DFT results

Within DFT (PBEsol), ordered GaP0.5As0.5 (Pmc21, No. 26) is found to have a volume of 21 A^3/atom.
Within PET-OMAD-S (machine-learned potential), Li4CuNBr2 (Immm) is found to have a volume of 17 A^3/atom.
Within SevenNet-l3i5+D3(BJ) (machine-learned potential), PtOF2 (Pca21, No. 29) is found to have a volume of 11 A^3/atom.
Within r2SCAN meta-GGA, TaWAs2 (Pmn21, No. 31) is found to have a volume of 17 A^3/atom.
Within HSE06 hybrid DFT, H8N2ClF (F-43m, No. 216) is found to have a volume of 8 A^3/atom.
Mg4NiCu2 (R-3m, No. 166) was studied in DFT (PBEsol), where its volume equals 16 A^3/atom.
Within PET-MAD-S 1.6 (machine-learned potential), Sc2Ti2Ir3 (C2/m, No. 12) is found to have a volume of 18 A^3/atom.
Within HSE06 hybrid DFT, ordered Hg0.5Zn0.5S (Pmn21, No. 31) is found to have a volume of 23 A^3/atom.
Within HSE06 hybrid DFT, Ag7CuAu (Cm) is found to have a volume of 17 A^3/atom.
Within DFT (PBEsol), CoAlGe (P4/nmm, No. 129) is found to have a volume of 15 A^3/atom.
Within MACE-MPA-0 (machine-learned potential), Ti2RhN (R-3m, No. 166) is found to have a volume of 13 A^3/atom.
Mg2CuAl (P63/mmc, No. 194) was studied in EAM (force field), where its volume equals 19 A^3/atom.
Mg3ZnCd2S3Se3 (Cm, No. 8) was studied in PET-OMAD-S (machine-learned potential), where its volume equals 24 A^3/atom.
Cu2HgSiSeSTe2 (Cm, No. 8) was studied in HSE06 hybrid DFT, where its volume equals 25 A^3/atom.
Within HSE06 hybrid DFT, TaNbRu (Fmm2, No. 42) is found to have a volume of 16 A^3/atom.
Within r²SCAN+D3(BJ)-ATM, BaIr2Sn2 (P4/nmm, No. 129) is found to have a volume of 23 A^3/atom.
Within r2SCAN meta-GGA, VPt3 (P21/m, No. 11) is found to have a volume of 15 A^3/atom. As measured, VPt3 (Pm-3m) has a volume of 14.49 Å³/atom (diffraction).
Within r2SCAN meta-GGA, MoRuNi (P21/m, No. 11) is found to have a volume of 13 A^3/atom.
Cu8Ti3 (C2/m, No. 12) was studied in r2SCAN meta-GGA, where its volume equals 13 A^3/atom.
In2GaAl2N5 (F222, No. 22) was studied in DFT (PBEsol) (remark: doubtful: it relaxed to a cell whose proportions differ from the given one's by over 8%), where its volume equals 12 A^3/atom.
FePt2Pd2Ni3 (P2/m, No. 10) was studied in r²SCAN+rVV10, where its volume equals 13 A^3/atom.
Ba4SiCl4 (C2/m) was studied in r²SCAN+D3(BJ)-ATM, where its volume equals 40 A^3/atom.
NbW4Mo (Cmm2, No. 35) was studied in r2SCAN meta-GGA, where its volume equals 16 A^3/atom.
Within DFT (PBEsol), HfZr5O6 (P-62m, No. 189) is found to have a volume of 13 A^3/atom.
Within HSE06 hybrid DFT, avogadrite (KBF4) (Pnma) is found to have a volume of 14 A^3/atom. As measured, it has a volume of 13.90 Å³/atom (diffraction).
Within r2SCAN meta-GGA, Y6As5Bi (C2/m, No. 12) is found to have a volume of 26 A^3/atom.
Within r2SCAN meta-GGA, YScSb (P4/nmm) is found to have a volume of 26 A^3/atom.
Within DFT (PBEsol), Ge4SSe2Te (P4mm, No. 99) is found to have a volume of 22 A^3/atom.
Within PET-OMAD-S+D3(BJ) (machine-learned potential), MgS (Cm, No. 8) is found to have a volume of 22 A^3/atom. Experiment gives MgS (Fm-3m) a volume of 17.61 Å³/atom (diffraction).
RbCaH3 (Pm-3m, No. 221) was studied in r2SCAN meta-GGA, where its volume equals 18 A^3/atom. As measured, it has a volume of 18.80 Å³/atom (diffraction).
Within HSE06+D3, Zr3S2Se3Te (Cm, No. 8) is found to have a volume of 26 A^3/atom.
Hf2Nb2Ta3TiC8 (P1, No. 1) was studied in MACE-MPA-0 (machine-learned potential), where its volume equals 11 A^3/atom.